Calculated properties

Compound & Symmetry & System & Method & Remark & Result & measured \\
\hline
BaMo$_{2}$O$_{6}$Pb & Fm$\bar{3}$m, cubic & - & r2SCAN+rVV10 & - & formation energy -2.22 eV/atom & - \\
Ta2V3Ni & R-3m & - & vdW-DF-cx & - & formation energy -0.15 eV/atom & - \\
AuLaO$_{2}$ & P6$_{3}$/mmc, hexagonal & - & r2SCAN & - & mass density 7.875 g/cm3; average nearest-neighbor distance 2.112 angstrom; lattice parameter a 3.882 angstrom; c 11.89 angstrom; mean bond length between the Au site and its 2 nearest neighbours 2.001 angstrom & - \\
CoLa$_{2}$NiO$_{6}$ & R$\bar{3}$, rhombohedral & - & optB88-vdW & - & density of states within about 0.2 eV of the Fermi energy 0.647 states/eV per atom; spin polarization near the Fermi level -48.83 %; largest on-site spin moment 0.972 μB & - \\
vacancy-ordered double perovskite caesium hexachlorogermanate & Fm$\bar{3}$m, cubic & - & HSE06 & - & lattice parameter a 10.49 angstrom; mass density 3.174 g/cm3; average nearest-neighbor distance 2.620 angstrom & a = 10.23 Å (K2PtCl6 type), density = 3.45 g/cm³ ((NH4)2PtCl6 type, single crystal) \\
Sc4SbS4 & I4/m & - & LDA & - & density of states within about 0.2 eV of the Fermi energy 0.304 states/eV per atom & - \\
Cl$_{6}$NS$_{2}$Sb & Immm, orthorhombic & - & HSE06+D3 & - & calculated E$_{g}$ (direct) 3.043 eV & - \\
Al$_{4}$Fe$_{5}$Si & P4/mmm, tetragonal & -3% biaxial strain in the (110) plane & HSE06 & doubtful: the cell isn't fully relaxed & total magnetic moment per atom 0.45 μB/atom & - \\
L12 Pd$_{3}$V & - & +2.25% uniaxial strain along [111] & PBEsol & not the ground state & atomic volume 14.3 A^3/atom & unstrained Pd3V (I4/mmm): volume = 14.34 Å³/atom (diffraction) \\
AuCuGa$_{2}$Te$_{4}$ & I$\bar{4}$2m, tetragonal & - & r2SCAN & - & lattice parameter a 6.109 angstrom; c 12.30 angstrom; mass density 6.585 g/cm3; average nearest-neighbor distance 2.604 angstrom; average bond length from Te to its 4 closest atoms 2.653 angstrom & - \\
YAgS2 & C2 & - & PET-OMAD-S (machine-learned potential) & - & min. optical phonon freq. at Γ (imag. as negative) 58.24 cm^-1 & - \\
Mg$_{6}$S$_{3}$Se$_{2}$Te & P1, triclinic & - & r2SCAN & - & total (electronic + ionic) dielectric constant 6.8 & - \\